First-principles data

Q: What does PBEsol give for AgWK2Br6 (Fm-3m, cubic) (under an applied pressure of 1 GPa)?
A: The unit-cell edge length a is 10.47 angstrom, the density is 4.909 g cm⁻³, the average nearest-neighbor distance is 2.782 angstrom, the shortest bond length from K to its first coordination sphere is 3.704 angstrom, the longest K–neighbour distance in the first coordination sphere is 3.704 angstrom and the change in cell volume is -2.743 %.

Task: estimate the r2SCAN result for HfGeO4 (R-3m, rhombohedral).
Answer: CBM effective mass 0.69 m_e

Q: What does B3LYP give for ordered MoS0.5Se1.5 (P-3m1, trigonal) (P-3m1-ordered, unlike-pair fraction 5%)?
A: The calculated energy gap is 1.41 eV.

As measured, BP (F-43m) has a density of 2.9 g/cm³.
Q: What does rVV10 give for BP (Fmm2, orthorhombic)?
A: The density is 2.055 g cm⁻³, the average nearest-neighbor distance is 1.856 angstrom, the unit-cell edge length a is 3.219 angstrom, the b is 7.539 angstrom, the lattice parameter c is 5.565 angstrom and the avg. NN distance at the P site (3 neighbors) is 1.857 angstrom.

Q: What does PET-OMAD-S (machine-learned potential) give for InYN2 (P4/nmm, tetragonal)?
A: The K0 is 160 GPa.

Q: What does r2SCAN give for Sn2Ge3 (Cm) (+1.5% biaxial strain in the (001) plane)?
A: The unit-cell edge length a is 14.35 angstrom, the b is 4.336 angstrom, the lattice parameter c is 10.44 angstrom, the density is 5.387 g cm⁻³, the average nearest-neighbor distance is 2.550 angstrom and the shortest bond length from Ge to its first coordination sphere is 2.474 angstrom.

Task: estimate the BLYP result for a 2D slab of MoTe2.
Answer: workfunction 4.46 eV

Task: estimate the LDA result for ReB4 (Immm, orthorhombic) (biaxial ε∥ = +1.5%, (010) plane).
Answer: calculated energy gap 0.00 eV

Q: What does PBE give for CePtSi2 (Cmcm) (-1% biaxial strain in the (100) plane) (remark: doubtful)?
A: The DOS near EF (about ±0.2 eV) is 1.405 states/eV per atom.

Q: What does LDA give for NbSTe (P-3m1) (remark: doubtful: it includes the strain energy of another functional's geometry)?
A: The ΔEf is -0.84 eV/atom.

Q: What does PBEsol give for Pd3Ti2 (Cmcm, orthorhombic)?
A: The longest Ti–neighbour distance in the first coordination sphere is 3.099 angstrom.

Experiment gives HfPbO3 (Pbam) a volume of 14.12 Å³/atom (diffraction).
Q: What does LDA give for HfPbO3 (P4mm, tetragonal)?
A: The average volume per atom is 13.7 Å³/atom.

Task: estimate the PBEsol result for Hf2N (P42/mnm, tetragonal) (+3.6% (001) biaxial strain, out-of-plane dimension fixed) (remark: without LO-TO splitting).
Answer: highest optical phonon frequency at Γ 527 cm^-1

Q: What does MACE-MPA-0 (machine-learned potential) give for A15 SnTa3 (biaxial ε∥ = -1.2%, (001) plane)?
A: The strain energy is 5.590 meV/atom and the average in-plane stress (tensile positive) is -4.140 GPa.

Measurements on CsPbBr3 (Pm-3m) at ambient pressure find a volume of 40.45 Å³/atom (diffraction).
Q: What does MACE-MPA-0 (machine-learned potential) give for cubic CsPbBr3 (Pm-3m) (at 3 GPa)?
A: The average volume per atom is 38.6 Å³/atom.

Q: What does PBEsol give for OsTl2Cl3Br3 (Fmm2, orthorhombic) (biaxial ε∥ = +1.2%, (001) plane)?
A: The average volume per atom is 26.9 Å³/atom.

Q: What does r2SCAN give for WTiO5 (Pmc21, orthorhombic) (remark: doubtful: it includes the strain energy of another functional's geometry)?
A: The ΔEf is -2.57 eV/atom.

Task: estimate the GFN1-xTB (tight binding) result for PbGe7 (Pmm2, orthorhombic).
Answer: lowest Γ-point phonon frequency excluding acoustic modes (imaginary reported as negative) 32.21 cm^-1

Q: What does r²SCAN+D3(BJ) give for NbOBr3 (C2/m) (on the lattice of PaOBr3)?
A: The hole effective mass (harmonic mean over directions) is 3.855 m_e.

Q: What does PBEsol give for HgPbSeTe (R3m, rhombohedral)?
A: The density is 9.195 g cm⁻³, the average nearest-neighbor distance is 2.967 angstrom, the unit-cell edge length a is 4.311 angstrom, the lattice parameter c is 20.68 angstrom and the avg. NN distance at the Hg site (6 neighbors) is 2.962 angstrom.

Q: What does r²SCAN+rVV10 give for CrN (I4/mmm, tetragonal)?
A: The magnetization M is 0.00 μB per atom.

Q: What does PBEsol give for BiGaAg3Ni3 (Pmm2, orthorhombic) (under an applied pressure of 10 GPa)?
A: The average volume per atom is 14.3 Å³/atom.

Q: What does r2SCAN give for Sn2N2S (P63/mmc, hexagonal) (remark: doubtful: so small a gap may close between the k-points)?
A: The calculated energy gap is 0.06 eV.

Q: What does AM05 give for ScTe (P63/mmc, hexagonal) (uniaxial [0001] strain of +3%, laterally clamped) (remark: doubtful: the average over energy may be far from the value at the Fermi level itself, and can even change the other way)?
A: The DOS near EF (about ±0.2 eV) is 0.613 states/eV per atom.

Task: estimate the PET-MAD-S 1.6 (machine-learned potential) result for CaGaScN2 (R3m).
Answer: single-crystal elastic constant C44 66.37 GPa, ν (Hill average) 0.206, longitudinal sound velocity vl (polycrystalline) 7.089 km s⁻¹, transverse acoustic velocity vT in polycrystalline form 4.315 km s⁻¹ and elastic-constant Debye temperature TD 588.0 K

Task: estimate the r2SCAN result for TiMnO3-I (biaxial ε∥ = -4.5%, (0001) plane) (remark: doubtful).
Answer: CBM effective mass 2.33 m_e

Task: estimate the PBE result for ordered GaP0.875As0.125 (F-43m, cubic) (biaxial ε∥ = +2.25%, (111) plane).
Answer: unit-cell edge length a 11.20 angstrom, density 4.020 g cm⁻³, average nearest-neighbor distance 2.397 angstrom, shortest bond length from Ga to its first coordination sphere 2.384 angstrom and longest Ga–neighbour distance in the first coordination sphere 2.480 angstrom

Task: estimate the PBEsol result for B2 MnNi.
Answer: DOS near EF (about ±0.2 eV) 0.796 states/eV per atom, average electron speed at the Fermi level 3.216 10⁵ m/s, spin polarization ratio near the Fermi energy -63.87 % and maximum site-projected spin moment 3.334 μ_B

Task: estimate the PBE result for a sheet of Mg2SnSe6O.
Answer: unit-cell edge length a 6.919 angstrom, average nearest-neighbor distance 2.402 angstrom and out-of-plane distance between the outermost atoms 3.752 angstrom

Task: estimate the PET-OMat-S (machine-learned potential) result for NbTaCN (R3m, rhombohedral) (biaxial ε∥ = -2%, (10-10) plane).
Answer: strain energy 14.82 meV/atom and average in-plane stress (tensile positive) -10.76 GPa

Task: estimate the PBE result for Zr3NbTi4Si8 (Pmm2) (+0.8% biaxial strain in the (010) plane).
Answer: unit-cell edge length a 3.769 angstrom, b 7.581 angstrom, lattice parameter c 9.082 angstrom, density 5.010 g cm⁻³, average nearest-neighbor distance 2.645 angstrom and shortest bond length from Ti to its first coordination sphere 2.592 angstrom

Task: estimate the PBEsol result for Ti2ScKO6 (Pmm2, orthorhombic) (remark: doubtful).
Answer: CBM effective mass 1.37 m_e